| Formula | Symmetry | System | Theory | V/N [Å^3/atom] | experiment |
|---|---|---|---|---|---|
| chalcopyrite MgN₂Si | - | -0.8% uniaxial strain along [001] | PBE | 11 | - |
| cubic perovskite O₃SnSr | - | - | rev-vdW-DF2 | 14 | O3SnSr (Pnma): volume = 13.07 Å³/atom (diffraction) |
| AlB₇P₈ | P6̄m2, #187 | at 4.5 GPa | PBE+D3(BJ) | 14 | - |
| Cu₂NiZn | P4/mmm, #123 | at 8 GPa | PBE | 11 | Cu2NiZn (P4/mmm) at ambient pressure: volume = 12.01 Å³/atom (diffraction) |
| Ag₂AuPd | Pmm2, #25 | -3% biaxial strain in the (001) plane | PBEsol | 16 | - |
| BiSbSe3 | R3m | - | r²SCAN | 27 | - |
| cubic Cl₆K₂Te | Fm3̄m, #225 | at 4 GPa | PBEsol | 24 | Cl6K2Te (Fm-3m) at ambient pressure: volume = 28.96 Å³/atom (diffraction) |
| As₂GaIn₂Sb | I4mm, #107 | - | PET-MAD-S 1.6 (machine-learned potential) | 24 | - |